First-principles data

In₂SbAs (space group P4̄m2), biaxially strained by +2% in the (001) plane by DFT-PBEsol => volume 31.6 Å³/atom
Cu₂GaAlO₄ (copper gallium aluminum oxide) (space group P2/m) by SevenNet-l3i5+D3(BJ) (machine-learned potential) => volume 10.5 Å³/atom
ScSn2BiO6 (space group P4/mmm) by MACE-MPA-0 (machine-learned potential) => volume 14.7 Å³/atom
TiVO4 (space group P-421m), -3% biaxial strain in the (100) plane by DFT-PBEsol => volume 9.8 Å³/atom
NaS (sodium sulfide) (space group F4̄3m) by PET-OMAD-S (machine-learned potential) => volume 30.3 Å³/atom; vs measured: NaS (R-3m): volume = 26.23 Å³/atom (diffraction)
In₃AlAs₄ (indium aluminum arsenide) (space group Cm) by PET-OMAD-S (machine-learned potential) => volume 26.8 Å³/atom
β-NiZn (space group Pm3̄m) by DFT-PBEsol => volume 11.5 Å³/atom; vs measured: volume = 12.30 Å³/atom (diffraction)
MgLaYO4 (space group I4mm) by DFT (r2SCAN) => volume 12.7 Å³/atom
siderite (FeCO3) (space group R-3c) by DFT (r2SCAN) => volume 9.6 Å³/atom; vs measured: volume = 9.76 Å³/atom (diffraction)
Si (space group Pm3̄m) by PET-OMat-S (machine-learned potential) => volume 16.1 Å³/atom; vs measured: Si (Fd-3m): volume = 20.02 Å³/atom (298 K, diffraction)
HgInGaTe₄ (mercury indium gallium telluride) (space group Ama2) by DFT-PBEsol => volume 32.8 Å³/atom
SrCaTi₂O₆ (strontium calcium titanium oxide) (space group I4̄2m), biaxially strained by -0.8% in the (001) plane by rigid-ion Morse (force field) => volume 11.6 Å³/atom
LiCl (lithium chloride) (space group Pm3̄m) by rev-vdW-DF2 => volume 17.3 Å³/atom; vs measured: LiCl (Fm-3m): volume = 17.00 Å³/atom (diffraction)
Hf₃ZrO₈ (hafnium zirconium oxide) (space group Pmm2) by MACE-MPA-0 (machine-learned potential) => volume 11.4 Å³/atom
CSi₃ (space group P3m1), biaxially strained by +0.5% in the (0001) plane by DFT-PBEsol => volume 14.7 Å³/atom
In₂SeS (space group P6̄m2), biaxially strained by +2% in the (0001) plane by r2SCAN+rVV10 => volume 28.7 Å³/atom
Ni₅Ge₃ (nickel germanide) (space group Cmmm) by DFT-PBE => volume 12.2 Å³/atom
CuAsBr₄ (space group C2/m) by PBE+D3 => volume 26.6 Å³/atom
Ta₂NbWO₈ (tantalum niobium tungsten oxide) (space group Imm2), biaxially strained by +0.8% in the (001) plane by PET-MAD-S 1.6 (machine-learned potential) => volume 11.7 Å³/atom
fluorite HfH₂ by SevenNet-l3i5 (machine-learned potential) => volume 8.8 Å³/atom; vs measured: HfH2 (I4/mmm): volume = 8.77 Å³/atom (diffraction)
Pb₂FeTaO₆ (lead iron tantalum oxide) (space group Fm3̄m), ε_[111] = +1%, uniaxial by DFT (r2SCAN) (remark: not the ground state) => volume 12.9 Å³/atom
Fe₈Co₇Ni intermetallic (space group P4/mmm), under an applied pressure of 6 GPa by DFT-PBE => volume 11.2 Å³/atom
Mn₆O (manganese oxide) (space group P3̄1m) by DFT-PBEsol => volume 9.8 Å³/atom
D019 Ti3Ga (space group P63/mmc), -0.75% biaxial strain in the (0001) plane by DFT-PBEsol => volume 15.5 Å³/atom; vs measured: unstrained Ti3Ga (P63/mmc): volume = 16.54 Å³/atom (diffraction)
In₄Ga₂P₃Sb₃ (space group Cm), biaxially strained by +0.8% in the (001) plane by LAK => volume 29.8 Å³/atom
MoTe₄Br (space group P1̄), under an applied pressure of 2 GPa by MACE-MPA-0+D3(BJ) (machine-learned potential) (remark: doubtful) => volume 26.7 Å³/atom
Hg₄TeSeS₂ (space group Cm) by SevenNet-l3i5 (machine-learned potential) => volume 30.3 Å³/atom
W₃Ag intermetallic (space group Cmmm) by EAM (force field) => volume 16.6 Å³/atom
Al₆As (aluminum arsenide) (space group R3̄m) by PET-OMAD-S (machine-learned potential) => volume 25.0 Å³/atom
SrCa₃Zn₂N₄ (strontium calcium zinc nitride) (space group Amm2), biaxially strained by -0.75% in the (001) plane by DFT-PBEsol => volume 16.3 Å³/atom
Sr2ZrNbO6 (space group I4/m) by DFT-PBE => volume 13.8 Å³/atom
Nb₂WVO₈ (niobium tungsten vanadium oxide) (space group Cmm2) by SevenNet-l3i5 (machine-learned potential) => volume 12.2 Å³/atom